Calculated properties

compound & symmetry & case & method & remark & result & lab value \\
\hline
CoNiPt2 & Pmmm, no. 47 & superlattice with a 1 + 1 repeat & PBEsol & - & bulk elastic modulus 253 GPa & - \\
ZrTiO4 & Pmmm, no. 47 & superlattice with a 1 + 1 repeat & DD-RSH-CAM+SOC & - & computed band gap Eg 4.51 eV & ZrTiO4 (alloy, Pbcn): band gap 3.65 eV (diffuse reflectance at room temperature) \\
VWB2 & Imm2, no. 44 & - & r²SCAN-L & doubtful: it includes the strain energy of another functional's geometry & formation energy from the elements 0.09 eV atom⁻¹ & - \\
CsTmO2 & R-3m, no. 166 & - & OFR2 & - & magnetic moment per atom 0.50 Bohr magnetons per atom & - \\
Rh4Ni & I4/mmm & - & r²SCAN & - & DOS near EF (about ±0.4 eV) 1.439 states/eV per atom & - \\
SrNi2Ge & Pmmn, no. 59 & - & PET-OMat-S (machine-learned potential) & - & formation energy from the elements -0.41 eV atom⁻¹ & - \\
MAX-phase Ti2GaC & - & - & PBEsol+DMFT & - & long-time d-shell moment in the paramagnet (maximum over sites) 0.080 μB; maximum instantaneous local moment of a d shell 1.549 μB; quasiparticle mass renormalization 1.106 & - \\
MnCrS4 & P-6m2 & 1 + 1 superlattice & rev-vdW-DF2+SOC & - & DOS near EF (about ±0.4 eV) 0.339 states/eV per atom; largest local magnetic moment (spin contribution) 1.131 μB; maximum absolute local orbital moment 0.048 μB & - \\
Ba2Co3Rh3Pb4 & P6/mmm, no. 191 & superlattice with a 1 + 1 repeat & HSE06 & doubtful & formation energy from the elements -0.17 eV atom⁻¹ & - \\
Hg2Mg4S2Te3Se & Cm & - & HSEsol & - & computed band gap Eg 1.01 eV & - \\
ScCoBC & Pmm2, no. 25 & superlattice with a 3 + 3 repeat & HSE06 & - & computed band gap Eg 0.00 eV & - \\
TaMo3 & P4/mmm & - & optB86b-vdW & - & DOS near EF (about ±0.4 eV) 0.527 states/eV per atom & - \\
SrCu2O2 & I41/amd, no. 141 & - & r²SCAN & - & average electron effective mass 0.33 m_e & - \\
ZrNbMo2SiGe & Pm, no. 6 & superlattice with a 1 + 1 repeat & PBEsol & - & DOS near EF (about ±0.4 eV) 0.613 states/eV per atom & - \\
Ba2Ca2SeSTe2 & P-1 & 2 + 2 superlattice & HSE06 & - & computed band gap Eg 2.23 eV & - \\
La2CoNi & P-3m1 & 3 + 3 superlattice & WC & doubtful: it includes the strain energy of another functional's geometry & formation energy from the elements -0.03 eV atom⁻¹ & - \\
GaBiAl2O6 & R3, no. 146 & superlattice with a 2 + 2 repeat & HSE06 & - & average volume per atom 10.1 A^3/atom & - \\
Mg2C3 & C2/m, no. 12 & - & r²SCAN & - & a-axis length 4.763 angstrom; b 4.670 angstrom; unit-cell edge length c 5.006 angstrom; volumetric mass density 2.604 g cm⁻³; mean NN distance 1.687 angstrom; ∠(a, c) of the conventional cell 104.2 degrees & a = 4.831, b = 4.7 Å (synchrotron powder X-ray diffraction, on the paper's own axes), density 2.58 g/cm³ (β, monoclinic) \\
BaSrIn2Sn2H2 & Pc, no. 7 & superlattice with a 2 + 2 repeat & PBEsol & doubtful & average electron effective mass 0.24 m_e & - \\
HfTiWAl2Ga & P2/m, no. 10 & superlattice with a 2 + 2 repeat & PET-OMat-S (machine-learned potential) & - & GH 79.71 GPa; VRH-averaged elastic modulus E 201.0 GPa; isotropic Poisson ratio (VRH) 0.261; longitudinal wave velocity of the polycrystalline aggregate 5.310 km s⁻¹; polycrystalline transverse sound velocity 3.021 km s⁻¹; Debye temperature from elastic constants 389.5 K & - \\
Ba4Sr6PdPt & Pmmm, no. 47 & superlattice with a 1 + 1 repeat & r²SCAN & - & average volume per atom 51.0 A^3/atom & - \\
SrCaRh2O2 & Pmmm, no. 47 & superlattice with a 2 + 2 repeat & PBEsol & - & formation energy from the elements -1.29 eV atom⁻¹ & - \\
MgNb2C & R-3m, no. 166 & - & PBEsol & - & average volume per atom 15.7 A^3/atom & - \\
Ti2CdAu & P21/m, no. 11 & superlattice with a 2 + 2 repeat & PBEsol & - & average volume per atom 17.1 A^3/atom & - \\